How well do first-principles methods describe InI3 (P21/c)?

Band gap. Calculations give 2.50 eV with r²SCAN+rVV10, 1.84 eV with rev-vdW-DF2, 1.73 eV with LDA, 2.56 eV with r²SCAN+D3(BJ), 3.06 eV with HSE06, 3.64 eV with PBE0, 2.67 eV with r2SCAN and 3.03 eV with HSE06@PBE. Measurements give 2.71 eV (powder, diffuse reflectance).

Formation energy. Calculations give -0.62 eV/atom with r2SCAN and -0.581 eV/atom with r²SCAN+rVV10. Measurements give -238 kJ/mol, or -0.6167 eV/atom (formation enthalpy, 298 K), -55 kcal/mol, or -0.596 eV/atom (formation enthalpy, 298 K) and -56.5 kcal/mol, or -0.613 eV/atom (formation enthalpy, 298 K).

Cohesive energy. Calculations give 2.33 eV/atom with r²SCAN+rVV10 and 2.16 eV/atom with r2SCAN. Experiment gives 2.06 eV per atom (heats of formation).

Density. Calculations give 4.731 g/cm³ with rev-vdW-DF2, 4.34 g/cm³ with r2SCAN, 4.79 g/cm³ with r²SCAN+rVV10 and 4.671 g/cm³ with r²SCAN+D3(BJ). Experiment gives 4.69 g/cm³ (monoclinic, 298 K), 4.68 g/cm³ and 4.72 g/cm³.